DFT results

Mo2WNbSe8 in No. 25, -1.5% biaxial strain in the (010) plane by PBE+D3(BJ) => volume 19 Å³/atom
Zr2SSe3 in No. 156 by PBE+D3(BJ) => density 5.281 g/cm³, mean distance to the nearest neighbour 2.659 Å, lattice constant a 3.633 Å, lattice constant c 12.42 Å, mean distance from the Zr site to its 6 nearest neighbours 2.672 Å
Al2FeLaO6 in No. 121 by DFT-PBEsol (remark: not the ground state) => density 5.736 g/cm³, mean distance to the nearest neighbour 1.961 Å, lattice constant a 5.206 Å, lattice constant c 7.364 Å, mean distance from the Fe site to its 4 nearest neighbours 2.088 Å
NbCrN2 in No. 166 by DFT-PBEsol => volume 9 Å³/atom
ZrO2 in No. 62 by GLLB-SC => calculated band gap 7.5 eV; vs experiment: ZrO2 (P21/c): band gap 5.5 eV
ZrWS3Se in No. 156 by DFT (LDA) => calculated band gap 0.0 eV
In2NSb in No. 115 by DFT (r2SCAN) => formation energy 0.2 eV/atom
HfSnS2Se2 in P3m1, at 1 GPa by PBE0@PBE => calculated smallest direct gap 2.816 eV
PbIn2Te4, sheet by DFT (r2SCAN) => ionization energy 5.5 eV
ZrTi3Si4 in Pm by PET-MAD-S 1.6 (machine-learned potential) => bulk modulus 136 GPa
Re3W in No. 123 by PET-OMat-S (machine-learned potential) => shear modulus (Hill average) 78.88 GPa, Young's modulus (Hill average) 219.2 GPa, elastic constant C11 482.6 GPa, elastic constant C12 192.0 GPa, elastic constant C13 310.2 GPa, elastic constant C33 377.6 GPa
ZnCo6GeC2 in No. 123, -1.6% biaxial strain in the (001) plane by DFT (LDA) => lattice constant a 3.590 Å, lattice constant c 7.410 Å, density 8.965 g/cm³, mean distance to the nearest neighbour 1.956 Å, shortest distance from C to its first shell of neighbours 1.802 Å, longest distance from C to its first shell of neighbours 1.900 Å